At the DFT (PBEsol) level, B2Ga2Al3Sb7 (R3m) (remark: without LO-TO splitting) shows an ω_max(Γ) of 536 1/cm. According to DFT (PBEsol), orthorhombic MoCo (Pmma) has a formation energy per atom of -0.01 eV atom⁻¹. At the r2SCAN meta-GGA level, monoclinic RbSiH2 (C2) (remark: without LO-TO splitting) shows an ω_max(Γ) of 1939 1/cm. At the HSE06 hybrid DFT level, CuGaCl4 (I-4) (+2% biaxial strain in the (001) plane) shows a calculated min. direct gap of 3.916 eV. At the r2SCAN meta-GGA level, tetragonal CaMgCu (I4mm) shows a ⟨v_F⟩ of 5.448 10⁵ m/s, a ħω_p (directional average) of 5.345 eV, an in-plane Drude plasma frequency of 5.563 eV, a c-axis Drude plasma frequency of 4.879 eV, a direction-averaged ρλ of 13.19 10⁻¹⁶ Ω m² and a basal-plane ρλ of 12.77 10⁻¹⁶ Ω m². According to HSEsol, Nb6VZn (I4/mmm) has a calculated bandgap of 0.00 eV. According to HSE06 hybrid DFT, hexagonal KAgTe (P-6m2) has a formation energy per atom of -0.76 eV atom⁻¹. According to DFT (PBEsol), D1a TiCu4 has a basal-plane ρλ of 26.84 10⁻¹⁶ Ω m², a ρ_0 × λ (∥ c) of 12.55 10⁻¹⁶ Ω m², a Poisson's ratio ν_H in the Hill approximation of 0.342, a longitudinal sound velocity v_l (polycrystalline) of 5.393 km/s, a polycrystalline shear wave velocity of 2.640 km/s and a Debye temperature from elastic wave velocities of 384.0 K. At the DD-r2SCANH level, monoclinic FrBrCl (C2/m) (at p = 3 GPa) shows a calculated min. direct gap of 4.104 eV. According to DFT (PBEsol), rhombohedral Pb3SnO6 (R-3) (at p = 1.5 GPa) has an average volume per atom of 14.2 Å³ per atom. At the DFT (PBEsol) level, LaCuSi (P63/mmc) (-4.5% uniaxial strain along [11-20]) shows an average volume per atom of 20.5 Å³ per atom. As measured, unstrained LaCuSi (P63/mmc) has a volume of 21.41 Å³/atom (diffraction). According to PET-OMat-S (machine-learned potential), rhombohedral MgCd2WO6 (R3) (constrained to the MgZn2WO6 lattice) has a min. optical phonon freq. at Γ (imag. as negative) of 39.75 1/cm. At the B1WC level, trigonal lithium aluminum disulfide (P-3m1) shows a calculated bandgap of 3.72 eV. At the DFT (PBEsol) level, orthorhombic ordered BaMg0.5Cd1.5Ge2 (C222) (-0.5% (001) biaxial strain) shows a calculated bandgap of 0.00 eV. At the DFT-LDA level, BeSiSb2 (I-42d) shows an average electron effective mass of 0.29 m₀. At the HSE06 hybrid DFT level, rhombohedral Tl2SrPbBr6 (R3) shows a calculated bandgap of 4.33 eV. According to SevenNet-0 (machine-learned potential), cubic CaMgIn2 (Fm-3m) (remark: without LO-TO splitting) has an ω_max(Γ) of 160 1/cm. According to PET-OMAD-S (machine-learned potential), MgSc3N (Pm-3m) has an average volume per atom of 17.7 Å³ per atom. At the DFT (PBEsol) level, monoclinic In3AlNSb3 (Cm) shows an average volume per atom of 24.6 Å³ per atom. At the HSE06 hybrid DFT level, tetragonal MgZnGeSe4 (I-4) shows a calculated bandgap of 2.45 eV. According to AK13, Be2C3 (Pnnm) has an average ε_∞ of 6.694 and a long-wavelength index of refraction (isotropic average) of 2.587. At the SCAN level, WRh2Al3 (P4/mmm) shows an electronic density of states near the Fermi level (within about 0.2 eV) of 0.553 states/eV per atom. At the PBEsol+D3(BJ) level, InGa2Te2Se (Cm) (remark: doubtful: it includes the strain energy of another functional's geometry) shows a formation energy per atom of -0.30 eV atom⁻¹. According to HSE06 hybrid DFT, In2Al3As5 (I-4m2) has an average volume per atom of 25.0 Å³ per atom. At the r2SCAN meta-GGA level, orthorhombic KSrI3 (Cmcm) shows a min. optical phonon freq. at Γ (imag. as negative) of 21.56 1/cm, an average ε_∞ of 3.166 and a long-wavelength index of refraction (isotropic average) of 1.779. According to r2SCAN meta-GGA, K2Li4LaAcAs4 (C2/m) (+0.5% biaxial strain in the (001) plane) has a low-frequency dielectric constant of 18.4. At the DFT (PBEsol) level, monoclinic ordered Si0.5Ge0.125Sn0.375 (P2) (+2.4% axial strain along [001] at fixed cross-section) shows an electronic density of states near the Fermi level (within about 0.2 eV) of 0.044 states/eV per atom, an energy relative to the unstrained structure of 4.555 meV atom⁻¹ and a σ (uniaxial, tension positive) of 2.386 GPa. At the optB88-vdW level, tetragonal BaHfN2 (P4/nmm) shows a formation energy per atom of -1.69 eV atom⁻¹. According to DFT-LDA, monoclinic ordered CdS0.2Se0.2Te0.6 (Cm) (remark: doubtful: it includes the strain energy of another functional's geometry) has a formation energy per atom of -0.42 eV atom⁻¹. According to DFT (PBEsol), AuCd-type MoPt has a formation energy per atom of -0.36 eV atom⁻¹. According to BEEF-vdW, rhombohedral InGeTe2 (R-3m) (-1.5% (0001) biaxial strain) has an average volume per atom of 29.7 Å³ per atom. At the DFT (PBEsol) level, tetragonal Cs2AuI (P4/mmm) shows a min. optical phonon freq. at Γ (imag. as negative) of 37.82 1/cm, an average ε_∞ of 4.325, a long-wavelength index of refraction (isotropic average) of 2.080 and a birefringence Δn (n_e − n_o) of 0.000.